Calculated properties

cubic CoLa3O [Pm-3m, #221]
functional: HSE06 hybrid DFT
theoretical energy gap: 0.00 eV

orthorhombic lanthanum monogermanide (LaGe) [Cmcm, #63]
functional: r2SCAN meta-GGA
bulk modulus K: 67 GPa

rhombohedral Cr3FeTa2 [R-3m, #166]
functional: r2SCAN meta-GGA
net spin moment: 0.56 μB/atom

hexagonal Ge6Pd6Ti [P6/mmm, #191]
functional: PET-OMat-S (machine-learned potential)
volume per atom: 16.7 Å3/atom

monoclinic Ge4Si7Sn [Cm, #8]
functional: PET-OMat-S (machine-learned potential)
bulk modulus K: 72 GPa

monoclinic FeNi5 [C2/m, #12]
functional: DFT (PBEsol)
volume per atom: 10.5 Å3/atom

YCo2Ge2 [I4/mmm]
functional: DFT (PBEsol)
theoretical density: 7.667 g cm⁻³
mean distance to the closest neighbouring atom: 2.451 angstrom
lattice parameter a: 3.902 angstrom
lattice parameter c: 10.02 angstrom
Y-site bond length averaged over the 16 nearest neighbours: 3.108 angstrom
measured: a = 3.97, c = 10.06 Å (ThCr2Si2-type tetragonal, 300 K, powder x-ray diffraction)

thiourea (CH4N2S) [Pnma, #62]
functional: DD-RSH-CAM
theoretical lowest direct bandgap: 6.357 eV

tetragonal BiOS2Sb [P4/nmm, #129]
functional: rev-vdW-DF2
volume per atom: 21.0 Å3/atom

TiIrCuAl5 [P3m1], +2% biaxial strain in the (0001) plane
functional: r2SCAN meta-GGA
theoretical energy gap: 0.00 eV

rhombohedral In3Se4 [R-3m, #166], at 1 GPa
functional: r²SCAN+D3(BJ)
density of states N(E) averaged over approximately E_F ± 0.2 eV: 0.153 states/eV per atom

orthorhombic Ni5Sn [Cmmm, #65], (001) biaxial strain, ε = +3%
functional: r2SCAN meta-GGA
lattice parameter a: 3.787 angstrom
b lattice parameter: 10.93 angstrom
lattice parameter c: 3.497 angstrom
theoretical density: 9.457 g cm⁻³
mean distance to the closest neighbouring atom: 2.468 angstrom
shortest Ni nearest-neighbour distance: 2.416 angstrom

rhombohedral B2O6PtSr [R-3, #148], (0001) biaxial strain, ε = -3.6%
functional: TASK
hole eff. mass (directional harmonic avg.): 2.652 m_e

C7H6N4S [P-1], at 0.5 GPa
functional: rVV10
remark: without LO-TO splitting
highest-frequency Γ mode without LO–TO splitting: 3059 cm^-1

orthorhombic AlFe2GaMn4 [Pmmm, #47]
functional: DFT (PBEsol)
net spin moment: 1.37 μB/atom

triclinic sulfur (S) [P-1, #2], at 1.5 GPa
functional: HSE06+D3(BJ)
theoretical lowest direct bandgap: 3.176 eV

tetragonal AsNi5Tl [P4/mmm, #123]
functional: PET-OMat-S (machine-learned potential)
elastic tensor component C44: 54.62 GPa
isotropic Poisson ratio (VRH): 0.354
longitudinal wave velocity of the polycrystalline aggregate: 4.593 km s⁻¹
transverse elastic wave velocity in the polycrystal: 2.186 km s⁻¹
Debye temperature Θ_D from the average sound velocity: 307.7 K

tetragonal triiron aluminide (Fe3Al) [I4/mmm, #139], spin polarization neglected
functional: OFR2
remark: doubtful: it includes the strain energy of another functional's geometry
energy relative to the ferromagnetically initialized state: 401.3 meV per Fe atom

BaSbAsO6 [P-31m]
functional: DFT (PBEsol)
formation energy: -1.83 eV/atom

cubic H6Rb3Rh [Fm-3m, #225], at 3 GPa
functional: PBEsol+DMFT
theoretical energy gap: 3.46 eV

trigonal hafnium tungstate (HfW2O8) [P-3m1, #164]
functional: rev-vdW-DF2
elastic tensor component C11: 108.2 GPa
elastic tensor component C12: 78.52 GPa
elastic tensor component C13: 24.16 GPa
elastic tensor component C33: 16.05 GPa
elastic tensor component C44: 7.04 GPa

tetragonal Co5Ga2Mn [I4/mmm, #139], (110) biaxial strain, ε = -2%
functional: DFT (PBEsol)
density of states N(E) averaged over approximately E_F ± 0.2 eV: 0.873 states/eV per atom
spin polarisation of the electronic states near the Fermi level: -39.77 %
largest atomic spin magnetic moment: 2.688 Bohr magnetons
total energy per atom referenced to zero strain: 5.440 meV per atom
avg. in-plane stress (+ = tension): -3.341 GPa

Ag2GeS3 [Cmc21], -2.4% uniaxial strain along [010]
functional: LC-ωPBE
theoretical lowest direct bandgap: 6.913 eV
measured: unstrained Ag2GeS3 (Cmc21): smallest direct gap 2.13 eV (powder, UV-vis diffuse reflectance)

cubic AsF6Na2Rb [Fm-3m, #225]
functional: HSE06 hybrid DFT
R(589 nm): 3.307 %
index of refraction at 589 nm: 1.445
k at 589 nm: 0.000
index of refraction at 193 nm: 2.001
k at 193 nm: 0.351

InGa6N7 [R3m], -0.5% uniaxial strain along [1-100]
functional: r2SCAN meta-GGA
lattice parameter a: 3.222 angstrom
lattice parameter c: 55.77 angstrom
theoretical density: 6.250 g cm⁻³
mean distance to the closest neighbouring atom: 1.955 angstrom
shortest Ga nearest-neighbour distance: 1.921 angstrom
longest Ga bond length in the first coordination shell: 1.972 angstrom

CuZn2P2O8 [P-1], -3.6% biaxial strain in the (100) plane, other dimensions held
functional: DFT (PBEsol)
net spin moment: 0.08 μB/atom

tetragonal Ga2Tl [I4/mmm, #139]
functional: SevenNet-l3i5 (machine-learned potential)
volume per atom: 23.6 Å3/atom

triclinic C30H12O4 [P-1, #2], at 2 GPa
functional: HSE06+D3(BJ)
theoretical energy gap: 1.75 eV
measured: C30H12O4 (P-1): optical gap 2.2 eV (film, UV-vis absorption onset)

NiLiAs [F-43m]
functional: WC
density of states N(E) averaged over approximately E_F ± 0.2 eV: 0.575 states/eV per atom
⟨v_F⟩: 6.436 10⁵ m/s

orthorhombic Ir2Ni6PdRu3 [Pmm2, #25], in the unit cell of Fe3Ir2PdNi6
functional: DFT (PBEsol)
mean distance to the closest neighbouring atom: 2.507 angstrom
Ru-site bond length averaged over the 12 nearest neighbours: 2.548 angstrom

tetragonal Ge4Ir3La2Rh [P-4m2, #115], at 20 GPa
functional: r²SCAN+rVV10
volume per atom: 16.9 Å3/atom

CdSnP2 [P-4m2]
functional: mTASK
CBM effective mass: 0.10 m_e
measured: CdSnP2 (I-42d): electron mass 0.035 m_e (density-of-states)